First-principles data

crystal & symmetry & system & method & remark & result & experimental value \\
\hline
BiTlTe$_2$ & R$\bar{3}$m & based on the r²SCAN-rVV10 crystal structure & QSGW & - & computed bandgap 0.80 eV & - \\
trigonal Te & P3121 & - & revPBE & - & cell volume per atom 38.3 Å^3/atom & volume = 33.77 Å³/atom (diffraction) \\
corundum-type Ti$_2$O$_3$ & R$\bar{3}$c & - & AM05 & - & speed of sound for longitudinal waves 8.62 km/s; shear wave velocity 4.39 km/s; Debye temp. 675 K & longitudinal speed of sound = 8.535 km/s (α-Al2O3 type, 296 K, Hill average of single-crystal constants, ultrasonic pulse), transverse speed of sound = 4.529 km/s (α-Al2O3 type, 300 K, Hill average of single-crystal constants, ultrasonic pulse), Debye temperature = 674 K (corundum, calorimetric) \\
wurtzite CdSe & P6$_3$mc & - & HSE06 & - & computed E$_g$^dir 1.53 eV & band gap = 1.7 eV (bulk) \\
braunite (Mn$_7$SiO$_{12}$) & - & - & optB86b-vdW & - & spin magnetic moment of Mn 3.89 μ_B & - \\
rock-salt LaSb & - & - & LDA & - & cell volume per atom 32.8 Å^3/atom & volume = 34.17 Å³/atom (diffraction) \\
cubic SrF$_2$ & Fm$\bar{3}$m & - & B3LYP & - & transverse optical phonon frequency at the Γ point 204 cm^-1 & zone-centre TO phonon = 219 cm⁻¹ (fluorite, 298 K) \\
orthorhombic LaFeO3 & Pnma & - & optB88-vdW & - & length of lattice vector a 5.463 Å; b-axis length 7.729 Å; lattice parameter c 5.500 Å & a = 5.565, b = 7.853, c = 5.555 Å (275 K, diffraction, on the paper's own axes) \\
double perovskite NbInCa$_2$O$_6$ & - & - & PBE+D3 & - & heat of formation -2.70 eV/atom & - \\
chalcopyrite ZnGeP$_2$ & I$\bar{4}$2d & - & r²SCANh & - & elastic stiffness coefficient c$_{33}$ 139 GPa; elastic stiffness coefficient c$_{44}$ 72.5 GPa; elastic stiffness coefficient c$_{66}$ 71.0 GPa & - \\
inverse spinel CuFe2O4 & Imma & on the r2SCAN+rVV10 structure & HSE06 & on the structure from r²SCAN+rVV10, of the electrons alone, at long wavelengths & refraction index 2.34; linear birefringence 0.160 & - \\
Nb$_2$CaO$_6$ & Pbcn & - & revPBE & - & low-frequency dielectric constant 23.1 & static permittivity = 22.8 (298 K, component 11, at 5-500 kHz) \\
CdI2-type TiCl$_2$ & - & - & vdW-DF-cx & - & magnetic moment per atom 0.00 Bohr magnetons per atom & - \\
chalcopyrite InCuS$_2$ & I$\bar{4}$2d & - & LAK & without LO-TO splitting & highest phonon wavenumber at q = 0 (without LO–TO splitting) 314 cm^-1 & highest zone-centre phonon = 328 cm⁻¹ (infrared spectroscopy) \\
cubic ZrC & - & - & PET-OMATPES (a learned potential that was trained on r²SCAN), at its own relaxed structure and not DFT's & - & cell volume per atom 13.1 Å^3/atom & volume = 12.98 Å³/atom (298 K, diffraction) \\
alpha-Cr$_2$O$_3$ & - & - & r²SCAN0 & - & length of lattice vector a 4.942 Å; lattice parameter c 13.542 Å & a = 4.961, c = 13.599 Å \\